Computed values

When TiW2 (P-3m1) is calculated with MACE-MPA-0 (machine-learned potential), the mean atomic volume is 16 Å³/atom. When Cd2Ca3P4 (C2/m) is calculated with DFT (LDA), the mean atomic volume is 21 Å³/atom. We ran DFT-PBEsol on Bi4CaSr3K2Rb2 (Fmm2) and found that its mean atomic volume is 44 Å³/atom. When Mg3BN3 (P4/mmm) (at 10 GPa) is calculated with B1WC, the mean atomic volume is 10 Å³/atom. In experiments on Mg3BN3 (P63/mmc) at ambient pressure, the volume is 12.46 Å³/atom (diffraction).